| Formula | Symmetry | System | experiment | Theory | Remark | Result |
|---|---|---|---|---|---|---|
| intermetallic ZrIr2Zn(110) surface | Fm-3m, #225 | film thickness 8.9 Å | - | r2SCAN-L | - | work function φ 4.28 eV |
| ZnInN (zinc indium nitride) | P4/nmm, #129 | - | - | r2SCAN | - | density 6.974 g/cc; nearest-neighbor distance averaged over all atoms 2.184 Å; mean Zn–neighbor distance (5 nearest neighbors) 2.156 Å |
| Ca2HgI4 (calcium mercury iodide) | R-3m, #166 | neutral v_Ca, supercell of 28 atoms | - | GW (G0W0@r2SCAN) | doubtful | calculated largest eigenvalue gap in the neighborhood of the Fermi level 2.957 eV |
| Ba4 Br1 H1 N2(11-20) surface | R-3m, #166 | film thickness 8.0 Å | - | r2SCAN+D3(BJ)-ATM | - | ionisation energy 2.24 eV |
| AgAlSiTe4 | I-4 | neutral Al vacancy, 35-atom cell, from the pure elements | - | WC | doubtful: it includes the strain energy of another functional's geometry | defect formation enthalpy ΔHf 2.66 eV |
| C7 Mo2 Si5 | R3m, #160 | - | - | MS-PBEl | doubtful: it includes the strain energy of another functional's geometry | formation enthalpy 0.04 eV atom⁻¹ |
| intermetallic TiTaW2 | F-43m, #216 | - | - | AM05 | - | N(E) within ~0.2 eV of EF 1.119 states/eV per atom; average Fermi velocity 5.248 10⁵ m/s |
| intermetallic PtCu2Al | I-4m2, #119 | neutral Cu_Al, supercell of 32 atoms | - | r2SCAN | - | N(E) within ~0.4 eV of EF 0.308 states/eV per atom |
| Ge2 N4 Zr1 | Cc, #9 | - | - | TPSSh | - | calculated largest eigenvalue gap in the neighborhood of the Fermi level 2.331 eV; calculated energy of the lowest unoccupied state relative to the highest occupied state 2.331 eV |
| Ga2Al3N5 (gallium aluminum nitride) | Imm2, #44 | Zn_Al (site 2 of 2), sublattice concentration 1/15 | Ga2Al3N5 (alloy, P63mc): band gap 5.0 eV (film, 10 K, band-edge photoluminescence peak) | PBEsol | - | calculated largest eigenvalue gap in the neighborhood of the Fermi level 2.739 eV; calculated energy of the lowest unoccupied state relative to the highest occupied state 0.000 eV |
| Cd2 S3 Te1 Zn2 | Pm, #6 | Cu_Zn (next to 3 S and 1 Te), sublattice concentration 1/8 | - | HSE06 | doubtful: it includes the strain energy of another functional's geometry | substitutional energy 1.92 eV |
| Ca2Ni2Ge (calcium nickel germanide) | - | (100) surface slab, around 9 Å in thickness, indices relative to the ordered structure's axes, outermost Ca exchanged for Li | - | HSE06 | - | work function φ 3.35 eV |
| BaCuAs (barium copper arsenide) | P2_13, #198 | - | - | r2SCAN | - | formation enthalpy -0.85 eV atom⁻¹ |
| Ca3La5Se8 (calcium lanthanum selenide) | R-3m, #166 | neutral v_Ca, supercell of 32 atoms | - | r2SCAN | - | N(E) within ~0.4 eV of EF 0.432 states/eV per atom |
| Ba2AuP | - | (110) film, about 8 Å thick (on the ordered crystal's own axes) | - | TASK | - | E_vac − E_CBM 1.45 eV |
| intermetallic TaV2Fe3 | P4/mmm, #123 | - | - | PET-OMat-S (machine-learned potential) | - | G_VRH 88.50 GPa; VRH-averaged elastic modulus E 233.2 GPa; elastic stiffness coefficient c11 362.1 GPa; elastic stiffness coefficient c12 134.0 GPa; elastic stiffness coefficient c13 138.0 GPa; elastic stiffness coefficient c33 373.7 GPa |